DFT results

DFT (PBE) gives Mg2ZnO3 (space group I4/mmm) (+1.5% biaxial strain in the (001) plane) a volume of 10.0 Å³/atom.

Tersoff (force field) gives CSi3 (space group #156) (-1.2% uniaxial strain along [0001]) a volume of 14.4 Å³/atom.

PBE+rVV10L predicts that NbRu (space group #123) has a density of states within about 0.2 eV of the Fermi level of 1.167 states/eV per atom and a mean Fermi velocity of 4.638 10⁵ m/s.

DFT-LDA gives Cu15Al4 (space group #123) (+4.5% biaxial strain in the (001) plane) a volume of 11.9 Å³/atom.

WC predicts that a two-dimensional structure of Ta2MoS5Se (remark: doubtful) has an electron affinity of 5.72 eV.

rev-vdW-DF2 gives Sn4C3Ge (space group #156) (-3.6% biaxial strain in the (11-20) plane, other dimensions held) a density of states within about 0.2 eV of the Fermi level of 0.175 states/eV per atom, an energy relative to the unstrained cell of 36.37 meV/atom and a mean in-plane stress, positive in tension of -8.662 GPa.

DFT-LDA predicts that Mg2Cl3Br (space group #156) has a hole mass (harmonic mean over directions) of 0.814 m_e, a shear modulus (Hill average) of 14.97 GPa, a Young's modulus (Hill average) of 37.86 GPa, an elastic constant C11 of 73.72 GPa and an elastic constant C12 of 20.24 GPa.

DFT (r2SCAN) predicts that Mg3HgS2Se2 (space group #8) has an energy of formation of -1.22 eV/atom.

r2SCAN+D3(BJ)+SOC gives AlSb (space group #63) (+3% uniaxial strain along [010]) (remark: doubtful: it relaxed to a cell whose proportions differ from the given one's by over 8%) a calculated band gap of 0.00 eV. As measured, unstrained AlSb (zincblende, F-43m) has a band gap of 1.6 eV (0 K).

DFT (PBE) predicts that W2NCl8 (space group #2) (+2% biaxial strain in the (001) plane) (remark: doubtful) has a density of states within about 0.4 eV of the Fermi level of 0.414 states/eV per atom.

DFT (PBE) predicts that Tc4Mn3B3 (space group #36) has a calculated gap between filled and empty bands at the mesh's k-points, which can be wider than the band gap (0 if under 0.1 eV) of 0.00 eV.

DFT (r2SCAN) gives SrCaC2O6 (space group #26) a mean electron mass of 1.02 m_e.

PET-OMat-S (machine-learned potential) gives ZrTa2IrCo8 (space group #8) a volume of 12.7 Å³/atom.

DFT (r2SCAN) gives VSnS3Se (space group P3m1) (remark: doubtful: the average over energy may be far from the value at the Fermi level itself, and can even change the other way) a density of states within about 0.2 eV of the Fermi level of 0.254 states/eV per atom.

DFT (PBEsol) gives MgCdB2C2 (space group #25) a density of states within about 0.2 eV of the Fermi level of 0.172 states/eV per atom.

DFT (PBEsol) gives vacancy-ordered double perovskite Cs2PtI6 (+1.6% biaxial strain in the (111) plane) a mean electron mass of 0.35 m_e.

PET-OMAD-S+D3(BJ) (machine-learned potential) predicts that ScGa4Al3N8 (space group #6) has an energy of formation of -1.12 eV/atom.

rev-vdW-DF2 predicts that ScAlCO (space group R3m) (at 20 GPa) has a volume of 11.8 Å³/atom. As measured, ScAlCO (R-3m) at ambient pressure has a volume of 11.55 Å³/atom (293 K, diffraction).

DFT (r2SCAN) predicts that RbNbO3 (space group #38) (on the lattice of KNbO3) has a calculated smallest direct gap of 3.221 eV.

rev-vdW-DF2 predicts that WMoS4 (space group #187) (+0.5% uniaxial strain along [0001]) has a lowest optical phonon at the zone centre (negative if imaginary) of 27.52 cm⁻¹.

SevenNet-0+D3(BJ) (machine-learned potential) gives Mo2Se3Te (space group #156) (+2.4% biaxial strain in the (0001) plane) an energy relative to the unstrained cell of 14.18 meV/atom and a mean in-plane stress, positive in tension of 4.319 GPa.

MACE-MPA-0 (machine-learned potential) gives YYbAl2O6 (space group #164) a volume of 12.0 Å³/atom.

B3LYP gives Li3VO4 (space group #62) (+3% uniaxial strain along [001]) a calculated smallest direct gap of 5.790 eV. Measurements on unstrained Li3VO4 (Pmn21) find an optical gap of 3.87 eV (single crystal, UV-visible transmission edge).

DFT (PBE) predicts that CdSc2O4 (space group #227) has a Poisson's ratio (Hill average) of 0.323, a longitudinal speed of sound in a polycrystal of 6.752 km/s, a transverse speed of sound in a polycrystal of 3.451 km/s and an elastic Debye temperature of 484.5 K.

DFT (r2SCAN) predicts that Sr2RuSnO6 (space group Fm-3m) has a net moment of 0.20 μB/atom.

MACE-MPA-0 (machine-learned potential) gives MoW2N3 (space group #139) an energy of formation of -0.14 eV/atom.

PET-OMat-S (machine-learned potential) predicts that CO2 (space group C2221) has a volume of 8.1 Å³/atom. Experimentally, CO2 (Pa-3) has a volume of 14.82 Å³/atom (150 K, diffraction).

PET-OMat-S+D3(BJ) (machine-learned potential) gives SC16 AlAs a bulk modulus of 71 GPa. As measured, AlAs (zincblende, F-43m) has a bulk modulus of 77 GPa.

GFN1-xTB (tight binding) predicts that a two-dimensional structure of WMoSe4 (remark: without LO-TO splitting) has a top optical phonon of 309 cm-1.

PET-OMAD-S (machine-learned potential) predicts that InSb (space group #129) (remark: doubtful: it includes the strain energy of another functional's geometry) has an energy of formation of 0.10 eV/atom. Experiment gives InSb (F-43m) a formation enthalpy of -30.5 kJ/mol.

rigid-ion Morse (force field) predicts that MgZnO2 (space group #156) (+2% biaxial strain in the (0001) plane, other dimensions held) has an energy relative to the unstrained cell of 8.865 meV/atom and a mean in-plane stress, positive in tension of 5.716 GPa.

rVV10 predicts that Y3In5N8 (space group #35) (+2.4% biaxial strain in the (001) plane, other dimensions held) has a mean electron mass of 0.15 m_e.